{"compound": "monoclinic WSeS", "space_group": "#12", "system": "2D slab, 1L", "method": "GGA-PBE", "electron affinity χ [eV]": 3.49}
{"compound": "trigonal ScIn2GaN4", "space_group": "#156", "method": "GGA-PBEsol", "a [Å]": 3.436, "unit cell dimension c [Å]": 11.07}
{"compound": "trigonal Bi3YLu2O9", "space_group": "#157", "method": "GGA-PBE", "remark": "doubtful: the cell and its end members may not have kept one structure", "alloy formation enthalpy from the P3m1 parent compounds BiYO3 and BiLuO3 [meV/atom]": 0.548}
{"compound": "Sb4AsPS4", "space_group": "Cm", "method": "GGA-PBEsol", "theoretical energy gap between occupied and unoccupied states [eV]": 0.000}
{"compound": "(0001)-oriented α-quartz SiO2 surface", "system": "slab thickness = 5.5 Å", "method": "r²SCAN", "specific surface energy [J/m²]": 2.58, "measured": "SiO2 (quartz, P3121): mean surface energy = 0.78 J/m² (powder)"}
{"compound": "cubic Mg3ZnS4", "space_group": "#221", "system": "neutral Zn_{i}, calculated in a cell of 32 atoms", "method": "r²SCAN", "theoretical widest band gap in the vicinity of the Fermi level [eV]": 0.330, "theoretical energy gap between occupied and unoccupied states [eV]": 0.330}
{"compound": "monoclinic PtNi6", "space_group": "#12", "method": "MEAM (force field)", "bulk elastic modulus [GPa]": 198}
{"compound": "(10-10)-oriented 4H-SiC surface", "system": "5.3 Å thick hydrogen-passivated film", "method": "RPBE", "electron affinity χ [eV]": 1.77}
{"compound": "In3Al3As2Sb4", "space_group": "Cm", "method": "GGA-PBE", "volume per atom [A^3/atom]": 30.9}
{"compound": "H4MgMnO4", "system": "2D slab", "method": "r²SCAN", "remark": "not the ground state", "theoretical band gap [eV]": 1.04}
{"compound": "rhombohedral Zn2SSe", "space_group": "#160", "system": "P_{S}, doped with 25% phosphorus", "method": "GGA-PBEsol", "a [Å]": 3.891, "unit cell dimension c [Å]": 19.02, "mean dopant–neighbour distance over the 4 closest atoms [Å]": 2.302, "volume change per atom [%]": -0.024}
{"compound": "(11-20)-oriented rhombohedral GeSe surface", "system": "slab thickness = 3.9 Å", "method": "HSE06@PBE", "theoretical smallest direct gap [eV]": 1.733, "measured": "bulk GeSe (Pnma): smallest direct gap = 1.15 eV (single crystal, room-temperature absorption)"}
{"compound": "hexagonal NbW3Se8", "space_group": "#187", "system": "neutral W_{Se} (site 2 of 4), calculated in a cell of 36 atoms", "method": "GFN1-xTB (tight binding)", "mean density of states in a window of roughly ±0.4 eV centred on E_F [states/eV per atom]": 0.392}
{"compound": "tetragonal Ba2ScNbO6", "space_group": "#123", "method": "LDA", "theoretical band gap [eV]": 0.40}
{"compound": "cubic Laves phase YAl2", "system": "neutral V_{Y}, calculated in a cell of 48 atoms", "method": "r²SCAN", "remark": "doubtful: the average over energy may be far from the value at the Fermi level itself, and can even change the other way", "mean density of states in a window of roughly ±0.4 eV centred on E_F [states/eV per atom]": 0.468}
{"compound": "orthorhombic Sn3SiO8", "space_group": "#65", "system": "N_{O} (next to 1 Si and 2 Sn), 1/16 substitution", "method": "revPBE+D3(BJ)", "remark": "doubtful: it includes the strain energy of another functional's geometry", "energy of substitution [eV]": 4.23}
{"compound": "orthorhombic HfTiNbN3", "space_group": "#44", "method": "GGA-PBEsol", "mean density of states in a window of roughly ±0.2 eV centred on E_F [states/eV per atom]": 0.353}
{"compound": "TaWSi4", "space_group": "C2/m", "method": "GGA-PBE", "theoretical band gap [eV]": 0.00}
{"compound": "Ta2N", "space_group": "P-31m", "method": "LDA", "formation energy from the elements [eV atom⁻¹]": -1.20, "measured": "formation enthalpy = -270.7 kJ/mol (298.15 K, combustion bomb calorimetry)"}
{"compound": "monoclinic ZrTi3Si8", "space_group": "#8", "system": "neutral V_{Ti} (site 1 of 2), supercell size: 24 atoms, reference: pure elements", "method": "LAK", "remark": "doubtful: it includes the strain energy of another functional's geometry", "defect formation energy [eV]": 3.59}
{"compound": "SnPbCr2O8", "space_group": "Immm", "method": "GGA-PBEsol", "mean separation ⟨d⟩ between tin and its 6 closest neighbors [Å]": 2.067}
{"compound": "MgSn2Pb2Se3Te2", "space_group": "Cm", "method": "SevenNet-0 (machine-learned potential)", "formation energy from the elements [eV atom⁻¹]": -0.55}
{"compound": "TiO", "system": "(11-20)-oriented film, ca. 8 Å thick, outermost titanium exchanged for cobalt", "method": "GGA-PBEsol", "theoretical band gap [eV]": 0.00}
{"compound": "TiTaSi4", "space_group": "Amm2", "method": "GGA-PBEsol", "a [Å]": 3.574, "lattice constant b [Å]": 3.528, "unit cell dimension c [Å]": 13.55}
{"compound": "(110)-oriented tetragonal HfTiO4 surface", "space_group": "#141", "system": "slab thickness = 4.8 Å", "method": "GGA-PBE", "specific surface energy [J/m²]": 0.88}
{"compound": "monoclinic Rb2KF3", "space_group": "#15", "method": "GGA-PBEsol", "mean separation ⟨d⟩ between potassium and its 6 closest neighbors [Å]": 2.709, "mean separation ⟨d⟩ between rubidium and its 6 closest neighbors [Å]": 2.783}
{"compound": "(001)-oriented B1 VC surface", "system": "slab thickness = 12.3 Å", "method": "SevenNet-0 (machine-learned potential)", "specific surface energy [J/m²]": 1.47, "measured": "VC (Fm-3m): mean surface energy = 1.35 J/m²"}
{"compound": "HfSSe", "system": "2D slab", "method": "SCAN", "electron affinity χ [eV]": 5.12}
{"compound": "monoclinic SnMoS4", "space_group": "#8", "method": "PBE+D3(BJ)", "volume per atom [A^3/atom]": 19.5}
{"compound": "hcp Fe", "space_group": "#194", "method": "GGA-PBE", "volume per atom [A^3/atom]": 10.2, "measured": "Fe (Im-3m): volume = 11.64 Å³/atom (10 K, diffraction)"}
{"compound": "monoclinic HfZrO4", "space_group": "#14", "method": "GGA-PBE", "minimum nearest-neighbour distance [Å]": 2.100}
{"compound": "hcp Pt", "space_group": "#194", "method": "GGA-PBE", "remark": "doubtful", "mean density of states in a window of roughly ±0.4 eV centred on E_F [states/eV per atom]": 1.607}